{"compound": "AlMoN", "space_group": "P4/nmm", "system": "on the lattice of NbAlN", "method": "DFT-r2SCAN", "electronic density of states near the Fermi level (within about 0.2 eV) [states/eV per atom]": 0.511}
{"compound": "bcc elemental bismuth", "method": "DFT-PBE", "V/N [Å³/atom]": 32, "measured": "Bi (R-3m): volume 35.07 Å³/atom (78 K, diffraction)"}
{"compound": "Ge₂Si₃", "space_group": "Imm2", "system": "+1% uniaxial strain along [001]", "method": "DFT-PBEsol", "calculated lowest direct bandgap [eV]": 0.338}
{"compound": "Ti3Mo3Al2C4", "space_group": "P3m1", "system": "+2% biaxial strain in the (10-10) plane, other dimensions held", "method": "DFT-PBEsol", "calculated band gap E_g [eV]": 0.0}
{"compound": "Zr₄As₅P₃", "space_group": "Pm", "method": "PET-OMAD-S (machine-learned potential)", "incompressibility [GPa]": 119}
{"compound": "zinc-blende CdTe", "space_group": "F-43m", "system": "-2.4% uniaxial strain along [110]", "method": "PET-OMat-S+D3(BJ) (machine-learned potential)", "elastic strain energy [meV atom⁻¹]": 1.923, "applied uniaxial stress (σ > 0 for tension) [GPa]": -0.800}
{"compound": "In₄Te₂SeS", "space_group": "P3m1", "method": "HSEsol", "calculated lowest direct bandgap [eV]": 0.716}
{"compound": "α-MnS", "space_group": "Fm-3m", "system": "+1.2% biaxial strain in the (001) plane", "method": "DFT-PBE", "remark": "not the ground state", "magnetization M [μ_B/atom]": 2.3}
{"compound": "NiSiN₂", "space_group": "P3m1", "system": "+1.5% shear strain between [11-20] and [0001]", "method": "DFT-PBEsol", "calculated band gap E_g [eV]": 0.0}
{"compound": "Ta (elemental tantalum)", "space_group": "Im3̄m", "method": "DFT-PBE", "electronic density of states near the Fermi level (within about 0.2 eV) [states/eV per atom]": 1.331, "average electron speed at the Fermi level [10⁵ m/s]": 5.953}
{"compound": "Hf₂Si₃C₅", "space_group": "R3m", "method": "DFT-PBE", "orientationally averaged effective hole mass (harmonic average) [m₀]": 0.433, "elastic stiffness coefficient c11 [GPa]": 303.1, "elastic stiffness coefficient c12 [GPa]": 97.37, "elastic stiffness coefficient c13 [GPa]": 97.38, "elastic stiffness coefficient c33 [GPa]": 357.2}
{"compound": "BiMgNa", "space_group": "P4/nmm", "method": "DFT-r2SCAN", "Debye characteristic temperature from elastic data [K]": 192.4}
{"compound": "TiO₂ (titanium(IV) oxide)", "space_group": "P3₁21", "method": "revPBE", "remark": "doubtful: this method may have relaxed the cell to another structure than the given one", "V/N [Å³/atom]": 18, "measured": "TiO2 (P42/mnm): volume 10.39 Å³/atom (diffraction)"}
{"compound": "Sc₂InLaO₆", "space_group": "R3", "method": "MACE-MPA-0 (machine-learned potential)", "remark": "without LO-TO splitting", "highest Γ-point phonon frequency [cm-1]": 586}
{"compound": "YRu2Si2", "space_group": "I4/mmm", "method": "PET-OMat-S (machine-learned potential)", "V/N [Å³/atom]": 17}
{"compound": "Ge₂Sc₂Se₅", "space_group": "P3̄m1", "system": "on the lattice of Ge2Ga2Se5", "method": "rev-vdW-DF2", "calculated lowest direct bandgap [eV]": 0.748}
{"compound": "SiGe₂C", "space_group": "P6̄m2", "method": "DFT-r2SCAN", "V/N [Å³/atom]": 16}
{"compound": "Sr2HfMnO6", "space_group": "Fm-3m", "method": "PBE+U", "E_form [eV atom⁻¹]": -3.2}
{"compound": "ZnHgMg₂O₄", "space_group": "P4mm", "method": "SevenNet-l3i5 (machine-learned potential)", "incompressibility [GPa]": 111}
{"compound": "cubic barium zirconium oxide", "space_group": "Pm3̄m", "system": "started as P4mm", "method": "HSE06@PBE", "calculated lowest direct bandgap [eV]": 5.305, "measured": "smallest direct gap 4.86 eV (cubic perovskite, UV-visible transmittance)"}
{"compound": "Al₄HfBa", "space_group": "F4̄3m", "method": "MACE-MPA-0 (machine-learned potential)", "E_form [eV atom⁻¹]": -0.1}
{"compound": "Nb₂ScAgO₇", "space_group": "I4̄m2", "system": "at 2.5 GPa", "method": "DFT-PBEsol", "unit-cell parameter a [Å]": 3.804, "cell parameter along the c axis [Å]": 20.47, "mass density [g/cm^3]": 5.052, "⟨d_NN⟩ [Å]": 1.991, "average of the 12 shortest interatomic distances from the Sc site [Å]": 2.557}
{"compound": "AlB₇As₈", "space_group": "Fmm2", "method": "PBE+D3(BJ)", "E_form [eV atom⁻¹]": 0.5}
{"compound": "SnTe₂ (tin ditelluride)", "space_group": "Pa3̄", "method": "DFT-r2SCAN", "mass density [g/cm^3]": 5.649, "⟨d_NN⟩ [Å]": 2.920, "unit-cell parameter a [Å]": 7.604, "average of the 6 shortest interatomic distances from the Sn site [Å]": 3.207}